tetragonal LaC₂, at p = 2 GPa by DFT (PBE) (remark: without LO-TO splitting) => highest-frequency Γ mode without LO–TO splitting 1651 cm^-1
ordered Ba₁.₅Sr₀.₅ZrPbO₆ [I4mm, no. 107] by SevenNet-0 (machine-learned potential) (remark: without LO-TO splitting) => highest-frequency Γ mode without LO–TO splitting 728 cm^-1
SbBN₂ [R3m, no. 160] by PET-OMat-S (machine-learned potential) (remark: without LO-TO splitting) => highest-frequency Γ mode without LO–TO splitting 882 cm^-1
wurtzite GaAs, (0001) plane strained biaxially by +3%, remaining dimensions unchanged by Tersoff (force field) (remark: without LO-TO splitting) => highest-frequency Γ mode without LO–TO splitting 325 cm^-1; vs measured: GaAs (P63mc): highest zone-centre phonon 267 cm⁻¹ (nanostructure, Raman scattering at room temperature)
ThGa₂C [R-3m, no. 166] by MACE-MPA-0 (machine-learned potential) (remark: without LO-TO splitting) => highest-frequency Γ mode without LO–TO splitting 898 cm^-1
ordered Sn₀.₃₇₅Si₀.₆₂₅ [P-43m, no. 215], constrained to the Si₅Ge₃ lattice by GFN1-xTB (tight binding) (remark: without LO-TO splitting) => highest-frequency Γ mode without LO–TO splitting 545 cm^-1
FeAlO₃ [R32, no. 155] by rigid-ion Morse (force field) (remark: not the ground state; without LO-TO splitting) => highest-frequency Γ mode without LO–TO splitting 891 cm^-1
In₃P₂Sb [P3m1, no. 156] by DFT-LDA (remark: without LO-TO splitting) => highest-frequency Γ mode without LO–TO splitting 320 cm^-1; vs measured: In3P2Sb (alloy, F-43m): highest zone-centre phonon 295 cm⁻¹ (film, room-temperature Raman scattering)
fluorite-type NiSi₂ by DFT-LDA (remark: without LO-TO splitting) => highest-frequency Γ mode without LO–TO splitting 334 cm^-1
ordered Ta₀.₅Nb₀.₅WS₄ [P-6m2, no. 187] by GFN1-xTB (tight binding) (remark: without LO-TO splitting) => highest-frequency Γ mode without LO–TO splitting 438 cm^-1
Sr2BiTaO6 [Pmm2] by DFT (r2SCAN) (remark: without LO-TO splitting) => highest-frequency Γ mode without LO–TO splitting 787 cm^-1
1T-NbSe₂, (0001) plane strained biaxially by -3%, remaining dimensions unchanged by GFN1-xTB (tight binding) (remark: without LO-TO splitting) => highest-frequency Γ mode without LO–TO splitting 300 cm^-1
Ga₂YBN₄ [Pm, no. 6] by SevenNet-l3i5 (machine-learned potential) (remark: without LO-TO splitting) => highest-frequency Γ mode without LO–TO splitting 1020 cm^-1
Tl₃TaSe₄ [I-43m, no. 217] by DFT (PBEsol) (remark: without LO-TO splitting) => highest-frequency Γ mode without LO–TO splitting 273 cm^-1
CSiO₄ [I4₁md, no. 109] by SevenNet-l3i5 (machine-learned potential) (remark: without LO-TO splitting) => highest-frequency Γ mode without LO–TO splitting 2543 cm^-1
Zn5Hg2SeTe6 [Imm2] by Stillinger-Weber (force field) (remark: without LO-TO splitting) => highest-frequency Γ mode without LO–TO splitting 300 cm^-1